First-principles data

When LaIr6Si4 (space group P-6m2) is calculated with r²SCAN, the computed band gap Eg is 0.00 eV.
We ran r²SCAN on HfLa6O12 (space group #148) and found that its heat of formation is -3.46 eV/atom.
When ordered ZnGeAs1.5P0.5 (space group #5) is calculated with HSE, the computed Eg^dir is 1.35 eV.
When KLaS4Si (space group #4) is calculated with r²SCAN, the G is 13 GPa and the elastic modulus is 33 GPa.
We ran HSE on As2Ba2Zn (space group #72) and found that its V/N is 30.8 Å3/atom. In experiments on As2Ba2Zn (Ibam), the volume is 30.14 Å³/atom (200 K, diffraction).
When Ni3RuSc4 (space group #123) is calculated with r²SCAN, the compression modulus is 124 GPa.
We ran r²SCAN on MgPd7Si2 (space group #139) and found that its total magnetic moment per atom is 0.00 μ_B/atom.
When orthorhombic NiGe (space group Pnma) is calculated with r²SCAN, the compression modulus is 149 GPa.
We ran HSE on LiBiBr4 (space group P2/c) and found that its computed band gap Eg is 3.53 eV.
When NdIr2B2 (space group Fddd) is calculated with r²SCAN (remark: 4f moments left out), the total magnetic moment per atom is 0.00 μ_B/atom.
We ran r²SCAN on AgNY3 (space group #221) and found that its D_calc is 5.87 g cm⁻³, its cohesive energy is 4.85 eV/atom and its N(EF) is 0.642 per eV per atom.
When O2Pb3Sr9 (space group #164) is calculated with r²SCAN, the V/N is 31.0 Å3/atom.
When L12 MnPd3 is calculated with r²SCAN (remark: the magnetic order is undecided), the largest atomic magnetic moment is 4.18 μ_B, the saturation magnetisation μ_0M_s is 0.00 T, the absolute spin polarisation at the Fermi level is 0.00 % and the lowest energy among non-FM spin configurations, referenced to FM is -4 meV per magnetic atom. Experiment gives MnPd3 (tetragonal, I4/mmm) an ordered moment of 4.1 μB (for Mn, 77 K).
We ran r²SCAN on O4Sn3 (space group #14) and found that its D_calc is 5.94 g cm⁻³, its formation energy with respect to competing phases is 15 meV atom⁻¹ and its cohesive energy is 4.61 eV/atom.
When HfN5Ti5 (space group #8) is calculated with r²SCAN, the total magnetic moment per atom is 0.00 μ_B/atom.
When Co2GaGeMn2 (space group #26) is calculated with r²SCAN, the compression modulus is 130 GPa.
When BiPt3SbSe2 (space group #12) is calculated with r²SCAN, the heat of formation is -0.36 eV/atom.
When Ca2GeO4 (space group Fd-3m) is calculated with G₀W₀@r2SCAN (with r2SCAN's spin-orbit coupling added), the computed smallest direct gap from G0W0 with spin-orbit coupling is 5.25 eV and the computed direct QP gap minus fundamental QP gap (G_0W_0, SOC included) is 0.01 eV.
We ran r²SCAN on F6HfRb2 (space group #164) and found that its heat of formation is -3.72 eV/atom.
We ran r2SCAN+rVV10 on PbTe4Y2 (space group #62) and found that its total magnetic moment per atom is 0.00 μ_B/atom.
We ran GW (G₀W₀@r2SCAN) on coesite (O2Si) (start: r²SCAN) and found that its computed band gap Eg is 9.54 eV. In the lab, O2Si (quartz, P3121) shows a band gap of 9.0 eV (approximate).
When In15ReSe16S8 (space group P1) is calculated with r2SCANh, the computed band gap Eg is 1.44 eV.
We ran r2SCAN+rVV10 on Cs2Sb3Te6 (130) (space group #12) and found that its surface formation energy is 0.30 J/m^2.
We ran r²SCAN on In5Pd7 (space group #12) and found that its total magnetic moment per atom is 0.00 μ_B/atom.